NdRu4Sb12 (Im-3): theory against experiment

### Lattice constant a
| source | value | notes |
|---|---|---|
| experiment | 9.264 Å | X-ray diffraction |
| DFT (PBEsol) | 9.261 Å | calculated |